When Co (Fm-3m) is measured, the volume is 11.13 Å³/atom (diffraction). MEAM (force field) gives dhcp cobalt a volume of 11.1 A^3/atom. DFT-r2SCAN gives an ordered PbS$_{0.8}$Se$_{0.2}$(110) slab (space group I4/mmm) (film 8.8 angstroms in thickness) (remark: doubtful: it includes the strain energy of another functional's geometry) an E$_{surf}$ of 0.24 J/m². DFT-PBE predicts that neutral hydrogen in an interstitial position in alpha-cristobalite germanium oxide (supercell of 24 atoms, under germanium-rich conditions) has a formation energy E$_f$ of 1.17 eV. DFT-PBEsol predicts that a neutral selenium monovacancy (site 3 of 3) in ordered CdS$_{0.5}$Se$_{0.5}$ (space group P3m1) (pure-element reservoirs, 36-atom supercell) has a formation energy E$_f$ of 2.63 eV. DFT-PBE predicts that a LiAuSn(10$\bar{1}$0) slab (space group P6$_3$/mmc) (film 4.1 angstroms in thickness) has an E$_{surf}$ of 0.87 J/m². DFT-PBEsol gives oxygen-site chlorine (site 6 of 8) in HfTiV$_2$O$_8$ (space group Pm) (6.25% Cl-doped) a DOS near E$_F$ (about ±0.4 eV) of 0.275 states/eV per atom, a spin polarization ratio near the Fermi energy of 93.67 %, a net spin magnetization integrated over the cell of 4.998 μ_B and a maximum local spin moment of 1.540 μ_B. DFT (LDA) gives Si7Ge (space group P-43m) a calculated largest energy gap near the Fermi level of 0.260 eV and a calculated electronic gap between occupied and empty levels of 0.260 eV. DFT-HSE06 gives 4H-GeC (space group P63mc) (under -2% of biaxial strain in the (0001) plane) a calculated largest energy gap near the Fermi level of 2.859 eV and a calculated electronic gap between occupied and empty levels of 2.859 eV.